With PBE, we obtain for InGaAlP3 (indium gallium aluminum phosphide) in P3m1 (+2% biaxial strain in the (0001) plane) a calculated min. direct gap of 1.027 eV.

Calculations on rock-salt AgBr in Fm-3m (+0.5% biaxial strain in the (111) plane) with AM05 (remark: doubtful) yield a directional harmonic mean hole mass ⟨1/m_h*⟩⁻¹ of 0.536 m_e. Experimentally, unstrained AgBr (Fm-3m) has a hole mass of 0.79 m_e (single crystal, polaron mass; one of two values from band anisotropy, cyclotron resonance).

Calculations on Zn2STe in P-4m2 with PBE yield an average electron effective mass of 0.11 m_e.

With rigid-ion Morse (force field), we obtain for Ge3SiO8 in Cmmm an atomic volume of 9.1 Å³/atom.

Calculations on pyrochroite MnH2O2 with r2SCAN+rVV10 (remark: not the ground state) yield a mass density of 3.422 g/cm³, an average nearest-neighbor distance of 1.213 Å, an a of 3.306 Å, a lattice constant c of 4.561 Å and an avg. NN distance at the Mn site (6 neighbors) of 2.190 Å. Measurements on MnH2O2 (P-3m1) find a density of 3258 kg/m³ (trigonal, 286 K) and a = 3.322, c = 4.734 Å (pyrochroite).

Calculations on Mn2STe in P-6m2 (+3.6% shear strain between [11-20] and [0001]) with PBE yield a maximum atom-resolved spin moment of 3.924 μ_B, a strain energy E_s of 1.111 meV/atom and a shear stress component of 0.500 GPa.

With vdW-DF-C09, we obtain for In2TeSe in P6_3mc an atomic volume of 32.5 Å³/atom.

Calculations on antiperovskite AlMn3C in Pm-3m (on the lattice of Mn3GaC) with PBE yield an average nearest-neighbor distance of 2.062 Å and an avg. NN distance at the Al site (12 neighbors) of 2.693 Å.

Calculations on cubic tin monophosphide (+4.5% uniaxial strain along [001], other dimensions held) with PBEsol yield a lowest Γ-point phonon frequency excluding acoustic modes (imaginary reported as negative) of -99.81 cm^-1.

With r2SCAN, we obtain for LaSO in Cmce (+1.5% uniaxial strain along [100], other dimensions held) an average electron effective mass of 0.68 m_e.

Calculations on GaBN2 in R3m with LDA (remark: without LO-TO splitting) yield an ω_max(Γ) of 1088 cm^-1.

With HSE06@PBE, we obtain for LaYAl2O6 (lanthanum yttrium aluminum oxide) in I-42m (-1.6% uniaxial strain along [100]) a calculated band gap of 5.35 eV.

Calculations on AgCo in P-6m2 with PET-OMat-S (machine-learned potential) (remark: without LO-TO splitting) yield an ω_max(Γ) of 212 cm^-1.

Calculations on purple plague (AuAl2) in Fm-3m (on the lattice of AuGa2) with PET-MAD-S 1.6 (machine-learned potential) yield a K_0 of 93 GPa.

Calculations on zinc-blende GaP in F-43m with PW91 yield an average electron effective mass of 0.09 m_e. In experiments on GaP (F-43m), the electron mass is 0.35 m_e (zincblende, X minimum).

Calculations on forsterite (Mg2SiO4) in Pnma (+1.6% uniaxial strain along [100]) with r2SCAN+rVV10 yield a calculated min. direct gap of 5.577 eV. Experimentally, unstrained Mg2SiO4 (forsterite, Pnma) has a band gap of 8.7 eV (300 K, normal-incidence specular reflectance).

With r2SCAN, we obtain for Sn3Ge3Si6N16 in P1 (-2.25% biaxial strain in the (010) plane, other dimensions held) a strain energy E_s of 19.74 meV/atom and an avg. in-plane stress (+ = tension) of -11.42 GPa.

With PBEsol, we obtain for NaAlSi (sodium aluminum silicide) in P4/nmm an atomic volume of 20.6 Å³/atom. In experiments on it, the volume is 21.03 Å³/atom (diffraction).

With PBE+SOC, we obtain for a sheet of WSSe (+0.8% biaxial strain in its plane) a calculated band gap of 1.45 eV.

Calculations on NiCoGeSi in Pm (-1.6% uniaxial strain along [100]) with PBE yield a density of states N(E) averaged over approximately E_F ± 0.2 eV of 0.337 states/eV per atom, a strain energy E_s of 0.892 meV/atom and a uniaxial stress (tension positive) of -1.542 GPa.

Calculations on VMn2AlO6 in R3 with r2SCAN (remark: not the ground state; doubtful: it includes the strain energy of another functional's geometry) yield a formation energy from the elements of -2.49 eV/atom.

With r2SCAN, we obtain for CuLiHBr in R3m (remark: doubtful: it includes the strain energy of another functional's geometry) a formation energy from the elements of -0.55 eV/atom.

Calculations on Pb2SbBr in P4/mmm (on the lattice of Pb2SbCl) with PW91 yield a density of states N(E) averaged over approximately E_F ± 0.2 eV of 0.256 states/eV per atom.

Calculations on Li6Mn5O12 (lithium manganese oxide) in C2 with r2SCAN yield a magnetic moment per atom of 0.74 μB/atom.